Calculated properties

## NaMgSc3F12 (P3)
r2SCAN meta-GGA results
theoretical E_gap: 6.77 eV

## CsNiWCl6 (P3m1)
r2SCAN+U+rVV10 results
remark: the magnetic order is undecided
total magnetic moment per atom: 0.00 μ_B/atom

## SrSn4 (Cmcm)
DFT (PBE) results
average volume per atom: 29.6 Å³ per atom
observed: volume = 28.32 Å³/atom (293 K, diffraction)

## Cu5Sn2S7 (C2)
r2SCAN meta-GGA results
calculated density: 4.74 g/cm³
energy above the convex hull of competing phases: 2 meV atom⁻¹
cohesive energy: 3.77 eV/atom
D(E_F): 0.37 per eV per atom

## LuCo2Si2 (I4/mmm)
r2SCAN meta-GGA results
average volume per atom: 13.9 Å³ per atom

## Li2ThSe3 (R3)
HSE06 hybrid DFT results
theoretical E_gap: 3.45 eV

## VW2MoB6 (Amm2)
r2SCAN meta-GGA results
total magnetic moment per atom: 0.00 μ_B/atom

## VI3 (P63/mcm)
r2SCAN+rVV10 results
degree of spin polarisation of a current flowing in the best direction: 0.0 %
max. AM spin splitting: 0.00 eV
mean altermagnetic band splitting: 0.000 eV
E(lowest non-altermagnetic order) − E(lowest altermagnetic order): -42.3 meV per magnetic atom

## ReCl2F2 (I4/mmm)
r2SCAN+rVV10 results
formation energy per atom: -1.44 eV/atom

## Na2IrO4 (Pbam)
r2SCAN meta-GGA results
remark: the magnetic order is undecided
total magnetic moment per atom: 0.14 μ_B/atom

## LiBO2 (I-42d)
the Bethe-Salpeter equation (on r2SCAN's bands) results
BSE binding energy of the lowest singlet exciton: 0.663 eV
splitting between the lowest singlet and the first non-dark singlet: 1 meV
exciton singlet–triplet splitting: 70.7 meV

## 2H-WTe2 (P63/mmc)
r2SCAN+D4 results
formation energy per atom: -0.09 eV/atom
observed: WTe2 (Pmn21): formation enthalpy = -38 kJ/mol (single crystal, 298.15 K, fluorine combustion calorimetry)

## Ca4Cu2Mn9O24 (Cm)
r2SCAN meta-GGA results
largest atomic magnetic moment: 2.50 μB
saturation magnetization: 0.00 T
E(lowest non-FM order) − E(FM): -28.1 meV per magnetic atom

## RbBF4 (I-42m)
r2SCAN+rVV10 results
theoretical E_gap: 8.44 eV

## V4Al (Immm)
r2SCAN meta-GGA results
average volume per atom: 14.1 Å³ per atom

## Fe4BeP (P-3m1)
r2SCAN meta-GGA results
calculated density: 6.96 g/cm³
cohesive energy: 4.35 eV/atom